Calculated properties

MACE-MPA-0 (machine-learned potential) run on Ga5AlAs5P (space group P3m1) finished: Voigt–Reuss–Hill shear modulus = 34.67 GPa, Hill-averaged Young's modulus = 89.79 GPa, elastic stiffness c11 = 120.7 GPa, elastic stiffness c12 = 54.41 GPa, elastic stiffness c13 = 38.45 GPa, elastic stiffness c33 = 153.8 GPa
GFN1-xTB (tight binding) run on SnSi5 (space group Imm2), -1% biaxial strain in the (001) plane finished: volume per atom = 23.0 A^3/atom
PET-OMat-S (machine-learned potential) run on intermetallic CaMgCo2Al8 (space group Cmmm, no. 65) finished: B0 = 65 GPa
PBEsol run on B31 NiSi (remark: without LO-TO splitting) finished: top zone-centre optical mode = 410 cm^-1; vs experiment: NiSi (Pnma): highest zone-centre phonon 398 cm⁻¹ (film, Raman scattering at room temperature)
PBEsol run on BaSnSO6 (space group F-43m) finished: heat of formation = -1.29 eV atom⁻¹
PBEsol run on PtCrO2 (space group C2/m), +1.2% uniaxial strain along [001] finished: a = 4.811 angstrom, b = 2.900 angstrom, unit-cell edge length c = 6.379 angstrom, D_calc = 10.76 g/cm^3, average nearest-neighbour interatomic distance = 1.973 angstrom, shortest Pt–neighbor distance in the first coordination shell = 2.015 angstrom
PBEsol run on ordered BaZr0.5Ti0.5O3 (space group Amm2, no. 38), -1.5% biaxial strain in the (001) plane finished: a = 7.942 angstrom, b = 5.745 angstrom, unit-cell edge length c = 5.933 angstrom, D_calc = 6.254 g/cm^3, average nearest-neighbour interatomic distance = 2.105 angstrom, shortest Ba–neighbor distance in the first coordination shell = 2.777 angstrom
GW (G₀W₀@PBE) run on ordered GeS0.25Se0.75 (space group Pm, no. 6), -2.4% biaxial strain in the (001) plane finished: calculated direct band gap = 0.859 eV
PBE run on gallium aluminum nitride Ga2AlN3 (space group P3m1, no. 156), P3m1 order with 33% unlike pairs finished: energy difference ΔE with respect to the P3m1 arrangement having 17% dissimilar-atom pairs = 0.832 meV atom⁻¹
MACE-MPA-0 (machine-learned potential) run on GeSi2 (space group I-4m2), -0.5% biaxial strain in the (001) plane finished: volume per atom = 21.2 A^3/atom
PBEsol run on SnBiSbTe4, sheet, -1.5% biaxial strain in its plane finished: calculated E_gap = 0.69 eV
PBEsol run on Pb2O3 (space group P21/c), +3.6% uniaxial strain along [100], other dimensions held finished: calculated direct band gap = 1.190 eV
LDA run on intermetallic RuNi (space group P4/mmm, no. 123), +3% uniaxial strain along [100] finished: DOS within ~0.2 eV of EF = 1.326 states/eV per atom, mean magnitude of the group velocity on the Fermi surface = 3.890 10⁵ m/s, E_strain = 8.066 meV atom⁻¹, uniaxial stress (+ tensile, − compressive) = 7.396 GPa
PET-OMat-S (machine-learned potential) run on intermetallic TiTaRu2 (space group P4/mmm, no. 123) finished: volume per atom = 15.3 A^3/atom
GFN1-xTB (tight binding) run on BN (space group F-43m, no. 216), -2.4% biaxial strain in the (001) plane, other dimensions held finished: E_strain = 21.41 meV atom⁻¹, mean in-plane normal stress in the tension-positive convention = -25.53 GPa
PBE run on Pt2Ir2GeSi3 (space group Pm) finished: DOS within ~0.2 eV of EF = 0.137 states/eV per atom